{"formula": "BaSeSO6", "sg": "R3", "case": "(0001)-plane biaxial strain: +1.6%", "xc": "PET-OMAD-S+D3(BJ) (machine-learned potential)", "strain-induced change in total energy [meV atom⁻¹]": 2.226, "average of the two in-plane principal stresses (tension taken as positive) [GPa]": 0.980}
{"formula": "ScSb2Se2S2Br", "sg": "C2/m", "case": "uniaxial strain ε = -2% along [010]", "xc": "SevenNet-0+D3(BJ) (machine-learned potential)", "V/N [Å³ per atom]": 23.6}
{"formula": "Sc2PBi", "sg": "P63/mmc", "case": "at 1.5 GPa", "xc": "LDA", "theoretical bandgap [eV]": 0.00}
{"formula": "Ti4MoS5Se5", "sg": "P3m1", "xc": "rVV10", "c33 [GPa]": 48.89, "c44 [GPa]": 14.08, "Hill-averaged Poisson ratio": 0.238}
{"formula": "TiTaRuAl", "sg": "Pmmm", "xc": "r²SCAN+SOC", "ΔHf [eV/atom]": -0.41}
{"formula": "FeCo3Mn4", "sg": "Im-3m", "xc": "MEAM (force field)", "B0 [GPa]": 175}
{"formula": "Cs2CaCd2S4", "sg": "C2/m", "case": "+2.4% uniaxial strain along [100], other dimensions held", "xc": "r2SCAN", "lowest optical phonon frequency at Γ (imaginary shown as negative) [cm⁻¹]": 38.89, "direction-averaged optical dielectric constant": 4.193, "n∞ (orientational average)": 2.048}
{"formula": "ZrSn3S8", "sg": "R-3m", "xc": "HSE06+D3(BJ)", "B0 [GPa]": 42}
{"formula": "ordered MgS0.5Te0.5", "sg": "R3m", "xc": "r2SCAN", "V/N [Å³ per atom]": 27.8}
{"formula": "Ag2Ga2S3Te", "sg": "C2", "case": "-0.75% biaxial strain in the (010) plane", "xc": "HSE06", "cell length a [Å]": 12.09, "cell parameter along the b axis [Å]": 5.890, "cell length c [Å]": 6.001, "crystallographic density Dx [g/cm³]": 5.075, "average nearest-neighbor distance ⟨dNN⟩ [Å]": 2.399, "smallest first-neighbour distance of silver [Å]": 2.553}
{"formula": "Ba4MgZn", "sg": "P4/mmm", "xc": "HSE06", "remark": "without LO-TO splitting", "highest phonon wavenumber at q = 0 (without LO–TO splitting) [cm⁻¹]": 158}
{"formula": "ZrRhNiCu", "sg": "Pmmm", "case": "+3% uniaxial strain along [001]", "xc": "PET-OMAD-S (machine-learned potential)", "lowest optical phonon frequency at Γ (imaginary shown as negative) [cm⁻¹]": 138.0}
{"formula": "TiSnS4", "sg": "P3m1", "case": "under biaxial strain of -3% in the (0001) plane, other dimensions fixed", "xc": "rVV10", "theoretical direct band gap [eV]": 0.517}
{"formula": "TaRh2Al", "sg": "I4/mmm", "xc": "MACE-MPA-0 (machine-learned potential)", "remark": "without LO-TO splitting", "highest phonon wavenumber at q = 0 (without LO–TO splitting) [cm⁻¹]": 266}
{"formula": "Janus SnSSe", "sg": "P3m1", "xc": "PET-OMAD-S+D3(BJ) (machine-learned potential)", "V/N [Å³ per atom]": 22.3}
{"formula": "Zr2CuAs4", "sg": "P-4m2", "case": "+1.5% biaxial strain in the (001) plane", "xc": "PBEsol", "remark": "without LO-TO splitting", "highest phonon wavenumber at q = 0 (without LO–TO splitting) [cm⁻¹]": 248}
{"formula": "BaMgTeSe", "sg": "Pm", "xc": "r²SCAN+D4", "static dielectric constant": 15.0}
{"formula": "TaPO5", "sg": "P4/nmm", "case": "at 20 GPa", "experiment": "TaPO5 (P21/c) at ambient pressure: volume = 14.08 Å³/atom (diffraction)", "xc": "r2SCAN", "V/N [Å³ per atom]": 10.8}
{"formula": "ZnPbHg2SeTe3", "sg": "Pmm2", "xc": "M05-2X", "theoretical direct band gap [eV]": 3.138}
{"formula": "LuAlSi2O7", "sg": "C2", "xc": "PBE0", "theoretical bandgap [eV]": 7.46}
{"formula": "Rb2SCl4IBr", "sg": "I4mm", "xc": "r2SCAN", "V/N [Å³ per atom]": 30.7}
{"formula": "Ag5Cu", "sg": "Pmmm", "xc": "HSE06", "DOS within ~0.2 eV of EF [states/eV per atom]": 0.206}
{"formula": "CdBe3STe3", "sg": "R3m", "xc": "PBEsol", "elastic-constant Debye temperature TD [K]": 287.4}
{"formula": "Mg2La3Ag", "sg": "P4/mmm", "xc": "optB88-vdW", "ΔHf [eV/atom]": -0.17}
{"formula": "Cd6SSe4Te", "sg": "P3m1", "xc": "PBEsol", "arithmetic mean of the Voigt and Reuss shear moduli [GPa]": 14.34, "E_VRH [GPa]": 39.30, "c11 [GPa]": 70.39, "c12 [GPa]": 43.44, "c13 [GPa]": 36.73, "c33 [GPa]": 80.37}
{"formula": "Be2Si2PSb3", "sg": "C2", "xc": "PBEsol", "theoretical direct band gap [eV]": 0.608}
{"formula": "full-Heusler Ba2AuSb", "case": "(001)-plane biaxial strain: +1.5%", "xc": "r2SCAN", "strain-induced change in total energy [meV atom⁻¹]": 3.458, "average of the two in-plane principal stresses (tension taken as positive) [GPa]": 1.129}
{"formula": "Ca2LaY", "sg": "P4mm", "xc": "rMS-RPBEl", "DOS within ~0.2 eV of EF [states/eV per atom]": 1.463, "⟨vF⟩ [10⁵ m/s]": 1.657}
{"formula": "PbSnTe2", "sg": "R3m", "case": "uniaxial strain ε = +2.4% along [1-100]", "xc": "LDA", "lowest optical phonon frequency at Γ (imaginary shown as negative) [cm⁻¹]": 48.39}
{"formula": "LiO8", "sg": "C2/m", "xc": "BEEF-vdW", "DOS within ~0.2 eV of EF [states/eV per atom]": 0.442}
{"formula": "Te4Sb3AsBr4", "sg": "Cm", "xc": "LDA", "remark": "without LO-TO splitting", "highest phonon wavenumber at q = 0 (without LO–TO splitting) [cm⁻¹]": 201}
{"formula": "TlMgYCl6", "sg": "P312", "xc": "HSE06", "remark": "without LO-TO splitting", "highest phonon wavenumber at q = 0 (without LO–TO splitting) [cm⁻¹]": 286}